* Mo2SSe2Te (space group Pmn21), neutral Te vacancy, 24-atom cell: DD-RSH-CAM theoretical widest gap near the Fermi level 0.646 eV, theoretical gap between filled and empty levels 0.646 eV
* P4 Ru1 Si4 (space group P1): DFT-HSE06 theoretical widest gap near the Fermi level 2.224 eV, theoretical gap between filled and empty levels 2.224 eV; vs observed: optical gap 1.9 eV (at an unstated temperature, by diffuse reflectance)
* LaF3 (space group P63/m), Zr substituting for La, 1 in 12: optPBE-vdW theoretical widest gap near the Fermi level 6.400 eV, theoretical gap between filled and empty levels 0.131 eV; vs observed: undoped LaF3 (P-3c1): band gap 9.7 eV
* Ba2 Ca1 Se4 Sr1 (space group P2/m): r2SCANh theoretical widest gap near the Fermi level 2.894 eV, theoretical gap between filled and empty levels 2.894 eV
* ordered Sr0.5Ca0.5O (space group P4/mmm): M06-2X theoretical widest gap near the Fermi level 7.726 eV, theoretical gap between filled and empty levels 7.726 eV
* In1 O6 Sc1 Zn3 (space group R3m), Au substitutional on Zn (AuZn) (site 3 of 3), 1-in-9 replacement: DFT-HSE06 theoretical widest gap near the Fermi level 1.696 eV, theoretical gap between filled and empty levels 1.696 eV, net spin moment of the cell 1 μB, largest spin moment on one atom 0.497 μB
* Ba1 Ni1 O3 (space group P63mc), Ti substitutional on Ba (TiBa), 1-in-6 replacement: DFT-HSE06 theoretical widest gap near the Fermi level 1.943 eV, theoretical gap between filled and empty levels 0.112 eV, net spin moment of the cell 2 μB, largest spin moment on one atom 0.795 μB
* Al4 Ga4 Se7 Te1 (space group P3m1): HSE06+D3(BJ) theoretical widest gap near the Fermi level 1.367 eV, theoretical gap between filled and empty levels 1.367 eV